DFT results

BaMnIrAs2 (space group I-4m2) by SevenNet-0 (machine-learned potential) -> arithmetic mean of the Voigt and Reuss shear moduli 20.92 GPa, E_VRH 55.68 GPa, C11 100.1 GPa, C12 43.24 GPa, C13 38.20 GPa, C33 65.74 GPa
cubic K₂TaNbO₆ (space group Fm3̄m, cubic) by PBEsol (remark: without LO-TO splitting) -> highest phonon wavenumber at q = 0 (without LO–TO splitting) 900 cm-1
tetragonal Ti₂Fe₄SnC (space group P4/mmm, tetragonal), at 8 GPa by revTPSS -> volume 11.2 A^3/atom
InSbSe₂Te, freestanding sheet, on the lattice of BiSbSe2Te by PBE0@PBE -> calculated smallest direct gap 2.154 eV
cuprite-type Ag₂O by PET-OMat-S (machine-learned potential) -> volume 18.6 A^3/atom [measured: volume 17.50 Å³/atom (diffraction)]
Al7P3Sb4 (space group Imm2) by PBEsol+D3(BJ) -> formation enthalpy -0.18 eV atom⁻¹
ZnTe (space group F-43m) by PET-OMAD-S (machine-learned potential) -> B_0 49 GPa [measured: bulk modulus 50.9 GPa]
NbTiGeSi3 (space group C2) by PET-MAD-S 1.6 (machine-learned potential) -> formation enthalpy -0.48 eV atom⁻¹
rhombohedral Mg₂NCl (space group R3̄m, rhombohedral), +1.5% shear strain between [11-20] and [1-100] by PET-OMAD-S (machine-learned potential) -> strain energy per atom 0.800 meV/atom, stress in shear 1.244 GPa
Te-I, +1% biaxial strain in the (0001) plane, other dimensions held by GW (G₀W₀@PBEsol) -> calculated smallest direct gap 0.510 eV [measured: unstrained Te (P3121): band gap 0.34 eV (crystalline Te)]
trigonal ZrSn₃Se₅Te₃ (space group P3m1, trigonal), on the lattice of ZrPt3Se5Te3 by rev-vdW-DF2 -> nearest-neighbor distance averaged over all atoms 2.760 Å, avg. NN distance at the Sn site (6 neighbors) 2.797 Å
Ba3NAs (space group Pm-3m) by r2SCAN+D3(BJ) (remark: doubtful: the gap is so narrow that the bands may be crossed or inverted) -> calculated band gap 0.07 eV
GaAlS3 (space group Cm) by PBEsol -> electron effective mass m* 0.59 m₀
rhombohedral GaAlNAs (space group R3m, rhombohedral), +0.5% uniaxial strain along [0001] by PBE -> a 3.544 Å, c lattice constant 18.34 Å, density ρ 4.635 g/cm³, nearest-neighbor distance averaged over all atoms 2.113 Å, shortest bond length from Ga to its first coordination sphere 2.002 Å, largest Ga–ligand distance in the first coordination shell 2.002 Å
tetragonal SrAl₂ZrO₆ (space group P4/mmm, tetragonal), at 2 GPa by PBEsol -> electron effective mass m* 0.59 m₀
tetragonal Zr₄NiP (space group P4/mcc, tetragonal) by PBE -> maximum site-projected spin moment 0.000 μ_B